C4H10O (space group P1, #1) by rVV10 => a-axis lattice constant 4.989 Å, mass per unit volume 1.106 g/cm³, average nearest-neighbor distance ⟨dNN⟩ 1.087 Å, shortest C nearest-neighbour distance 1.098 Å, longest center-to-vertex distance in the C coordination polyhedron 1.106 Å [expt.: a = 5.101, b = 5.531, c = 9.032 Å (110 K, powder X-ray diffraction, on the paper's own axes)]
YScZr6Cu4 (space group Pmm2, #25) by SG4 (remark: doubtful: it includes the strain energy of another functional's geometry) => total energy with respect to the I4mm-ordered phase -0.677 meV/atom
CsKTi2O12I2 (space group C2, #5), +2.4% biaxial strain in the (001) plane, other dimensions held by DFT-PBEsol => strain energy 6.240 meV/atom, direction-averaged in-plane stress σip (positive for tension) 2.628 GPa
NiBiF5 (space group C2/c, #15), spins 90° spiral by DFT-PBEsol => net magnetic moment μ 0.00 Bohr magnetons per atom
Lu3InC (space group Pm-3m, #221), -0.8% biaxial strain in the (110) plane by BLYP => N(E) within ~0.2 eV of EF 0.144 states/eV per atom, strain energy 1.756 meV/atom, direction-averaged in-plane stress σip (positive for tension) -1.581 GPa
Y3PdZn2Al3 (space group P-62m) by DFT-r2SCAN => mass per unit volume 5.380 g/cm³, average nearest-neighbor distance ⟨dNN⟩ 2.772 Å, a-axis lattice constant 6.938 Å, cell length c 4.330 Å, average distance from the Pd site to its 9 nearest neighbors 2.767 Å
SrRuCoO6 (space group P312, #149) by DFT (LDA) => net magnetic moment μ 0.00 Bohr magnetons per atom
CsHgNO3Cl2 (space group P63/mmc, #194), +0.5% biaxial strain in the (10-10) plane by DFT-HSE06 => theoretical band gap 4.64 eV [expt.: unstrained CsHgNO3Cl2 (P63/mmc): band gap = 3.1 eV]